First-principles data

At the r²SCAN level, Y2GeO5 (P21/c) shows a volume of 13 Å³/atom. As measured, Y2GeO5 (C2/c) has a volume of 14.09 Å³/atom (300 K, diffraction).

According to r²SCAN+rVV10, Mo2 Se6 W1 (P3m1, No. 156) has a volume of 21 Å³/atom.